Crystal; Space group; Case; measured; Functional; Volume [Å³/atom]
Ti₂RuNiAl₂; P-6m2; -; -; r2SCAN; 14.3
LiLuPdSn; F-43m; -; -; SG4; 17.8
AgAlO2; P63/mmc; +3% uniaxial strain along [0001]; unstrained AgAlO2 (P63/mmc): volume 11.09 Å³/atom (diffraction); MS-PBEl; 11.5
W₄Se₅STe₂; P1; -; -; r²SCAN+D3(BJ); 21.6
hydrogen (H); P6₃/mmc; at 4 GPa; -; sX-LDA; 5.7
Hg₃SeTe₂; Pmm2; -; -; PET-MAD-S 1.6 (machine-learned potential); 33.6
SrSb; P63/mmc; -; -; r2SCAN; 37.4
Na2CaSnSTe3; Cm; -; -; r2SCAN; 37.3
ZrGeO4; I-4m2; -; ZrGeO4 (I41/a): volume 10.41 Å³/atom (diffraction); SevenNet-l3i5 (machine-learned potential); 13.0
FeSi-type RuSi; P213; -0.5% uniaxial strain along [110]; -; PET-MAD-S 1.6 (machine-learned potential); 13.1
LaPd₂Al; R-3m; -; -; HSE12s; 20.9
LuScTe₂BrCl; Pmm2; -1.5% biaxial strain in the (001) plane; -; LDA; 28.3
MgCd₄S₅; I-4; -; -; PET-OMAD-S+D3(BJ) (machine-learned potential); 23.6
zinc-blende BeS; F-43m; -; -; PBEsol; 14.2
AuSeCl; P-1; -; -; PET-OMat-S+D3(BJ) (machine-learned potential); 26.2
TiMnRhGe; F-43m; -; -; HISS; 12.9